Simulation summary

## hexagonal MoN<sub>6</sub>Nb<sub>2</sub>Zr<sub>3</sub> in P-6m2, hexagonal, V<sub>Mo</sub><sup>0</sup> defect, 48-atom supercell, referenced to the pure elements
MACE-MPA-0 (machine-learned potential) results
formation energy: 0.58 eV

## (100) tetragonal As<sub>2</sub>HfNi<sub>7</sub> surface in I4/mmm, tetragonal, 7.4 Å thick layer
LDA results
work function: 4.40 eV

## monoclinic CdGaInSe<sub>2</sub>Te<sub>2</sub> in C2, monoclinic
PBEsol results
mean electron effective mass: 0.11 m_e

## copper aluminate spinel, V<sub>Cu</sub><sup>0</sup> defect, 28-atom supercell, referenced to the pure elements
N12 results
remark: doubtful: it includes the strain energy of another functional's geometry
formation energy: 3.46 eV

## monoclinic CdNa<sub>2</sub>O<sub>4</sub>Pb in P2/m, monoclinic, Bi<sub>Pb</sub> defect, substituted fraction x = 1/4
r²SCAN results
lattice constant a: 5.790 Å
lattice constant b: 3.352 Å
lattice constant c: 5.785 Å
mean distance from the doped site to its 6 nearest neighbours: 2.258 Å
change in volume per atom: 0.870 %

## monoclinic AsSc<sub>4</sub>Te<sub>4</sub> in C2/m, monoclinic, V<sub>Te</sub><sup>0</sup> defect (4-fold site), 27-atom supercell, referenced to the pure elements
LDA results
remark: doubtful: it includes the strain energy of another functional's geometry
formation energy: 3.37 eV

## trigonal IrSn in P-3m1, trigonal, Sb<sub>Sn</sub> defect, substituted fraction x = 1/18
r²SCAN results
density of states within about 0.4 eV of the Fermi level: 0.394 states/eV per atom

## rhombohedral Mg<sub>2</sub>Se<sub>4</sub>TeZn<sub>3</sub> in R3m, rhombohedral
SevenNet-l3i5 (machine-learned potential) results
volume: 26.2 Å³/atom

## orthorhombic AlPdPt<sub>2</sub>Ti<sub>3</sub>Zn<sub>2</sub> in Amm2, orthorhombic, Pt<sub>Zn</sub><sup>0</sup> defect, 27-atom supercell
BEEF-vdW results
density of states within about 0.4 eV of the Fermi level: 0.752 states/eV per atom

## A15 GeMo<sub>3</sub>, Ni<sub>Ge</sub> defect, substituted fraction x = 1/8
LDA results
density of states within about 0.4 eV of the Fermi level: 0.518 states/eV per atom

## tetragonal Al<sub>2</sub>PtRu in P4/mmm, tetragonal, Au<sub>Pt</sub> defect, substituted fraction x = 1/8
optB86b-vdW results
density of states within about 0.4 eV of the Fermi level: 0.241 states/eV per atom

## In4SbSe3 in I4/mmm, (100) surface, 14.7 Å film
HSE06 results
density of states within about 0.2 eV of the Fermi level: 0.310 states/eV per atom

## triclinic Ca<sub>2</sub>O<sub>8</sub>Ru<sub>3</sub> in P1, triclinic, Ir<sub>Ru</sub> defect (site 2 of 3), substituted fraction x = 1/6
r2SCANh results
theoretical widest gap near the Fermi level: 1.141 eV
theoretical gap between filled and empty levels: 1.141 eV
net spin moment of the cell: 5 μB
largest spin moment on one atom: 1.298 μB

## rock-salt lead selenide, Hf<sub>Pb</sub> defect, doped with 3.7% hafnium
r²SCAN results
theoretical widest gap near the Fermi level: 0.897 eV
theoretical gap between filled and empty levels: 0.000 eV
measured: undoped PbSe (Fm-3m): band gap 0.27 eV (powder, diffuse reflectance)

## thortveitite-type indium germanate in C2/m, monoclinic, Se<sub>In</sub> defect, substituted fraction x = 1/6
PBEsol results
remark: doubtful: a missing or small moment may come from starting with too little spin, or none
mean distance from the doped site to its 6 nearest neighbours: 2.094 Å

## BeTl2SiTe4 in I-42m, (100) surface, 12.5 Å film
HSE06 results
electron affinity: 4.82 eV